Computed values

potassium silver arsenide K$_3$Ag$_3$As$_2$ (space group R-3m); PBEsol+D3; energy of formation: -0.3 eV/atom
intermetallic Pt$_5$Ni$_4$ (space group C2/m); DFT-r2SCAN; energy of formation: -0.1 eV/atom
intermetallic Pt$_5$Al (space group P4/mmm); DFT-PBEsol; energy of formation: -0.4 eV/atom
yttrium cobalt silicide YCoSi (space group P4/nmm); r2SCAN+rVV10; energy of formation: -0.7 eV/atom
intermetallic V$_2$Pt$_3$Pd (space group Cmmm); MACE-MPA-0 (machine-learned potential); energy of formation: -0.4 eV/atom
hafnium nickel germanide HfNi$_6$Ge$_6$ (space group P6/mmm); DFT-r2SCAN; energy of formation: -0.3 eV/atom
CaScAu4 (space group P4/mmm); SevenNet-l3i5 (machine-learned potential); energy of formation: -0.8 eV/atom
intermetallic V$_6$CrOs$_4$Ru (space group Imm2); DFT-r2SCAN; energy of formation: -0.3 eV/atom
scandium palladium silicide ScPdSi (space group Pnma); DFT-HSE06 (remark: doubtful: it includes the strain energy of another functional's geometry); energy of formation: -1.1 eV/atom
Al$_5$As$_2$Sb$_3$ (space group Cm); DFT-r2SCAN; energy of formation: -0.4 eV/atom
AlAgSeSO$_8$ (space group Cm); DFT (LDA) (remark: doubtful: it includes the strain energy of another functional's geometry); energy of formation: -1.5 eV/atom
intermetallic URhSn (space group P-62m); PET-OMat-S (machine-learned potential); energy of formation: -0.5 eV/atom
Ti3W (space group Cmcm); DFT-HSE06 (remark: doubtful: it includes the strain energy of another functional's geometry); energy of formation: 0.1 eV/atom
scandium platinum tin germanide Sc$_8$Pt$_6$SnGe (space group Fmm2); PET-OMat-S (machine-learned potential); energy of formation: -1.1 eV/atom
Pd2Au7 (space group P-31m); revTPSS (remark: doubtful: it includes the strain energy of another functional's geometry); energy of formation: 0.0 eV/atom
WO3 (space group Pbcn); DFT (LDA) (remark: doubtful: it includes the strain energy of another functional's geometry); energy of formation: -2.5 eV/atom; vs expt.: WO3 (P21/c): formation enthalpy = -842.9 kJ/mol, or -2.184 eV/atom
ZrTaN3 (space group Pnma); DFT-r2SCAN; energy of formation: -1.5 eV/atom
BaAgGaGe2 (space group I-4m2); DFT-PBEsol; energy of formation: -0.4 eV/atom
Cu$_2$Ag$_3$LiP$_2$S$_8$ (space group C2); DFT-r2SCAN; energy of formation: -0.5 eV/atom
intermetallic La$_6$In$_2$Al (space group P-62m); DFT-PBEsol; energy of formation: -0.3 eV/atom
Sn5As4P (space group I4/mmm); DFT-PBEsol; energy of formation: -0.1 eV/atom
HfZr2Ru9C3 (space group P-3m1); DFT-PBEsol; energy of formation: -0.4 eV/atom
Hf3ZrSe12 (space group Cm); DFT (LDA) (remark: doubtful: it includes the strain energy of another functional's geometry); energy of formation: -1.0 eV/atom
RbBa2TaO5 (space group Immm); MACE-MPA-0+D3(BJ) (machine-learned potential); energy of formation: -2.9 eV/atom
hafnium zirconium silicide Hf$_2$Zr$_4$Si$_3$ (space group Amm2); DFT (LDA); energy of formation: -0.8 eV/atom
Hf3Ru2Pd (space group P4/mmm); DFT-r2SCAN; energy of formation: -0.8 eV/atom
SnPtO4 (space group I41md); SCAN+rVV10 (remark: doubtful: it includes the strain energy of another functional's geometry); energy of formation: -1.3 eV/atom
tantalum palladium telluride TaPdTe$_2$ (space group P2$_1$/c), nanosheet, 1-layer; DFT (LDA) (remark: doubtful: it includes the strain energy of another functional's geometry); energy of formation: -0.2 eV/atom
NiReMn$_2$Y$_2$Si$_4$ (space group I-4); DFT-HSE06; energy of formation: -0.6 eV/atom
BaBF$_5$ (space group Pmn2$_1$); DFT-PBEsol; energy of formation: -3.4 eV/atom
In$_9$Al$_3$P$_2$Sb$_{10}$ (space group Cm); DFT-PBEsol; energy of formation: -0.1 eV/atom
intermetallic Pt$_3$Al$_2$ (space group P6$_3$/mmc); DFT-HSE06 (remark: doubtful: it includes the strain energy of another functional's geometry); energy of formation: -1.0 eV/atom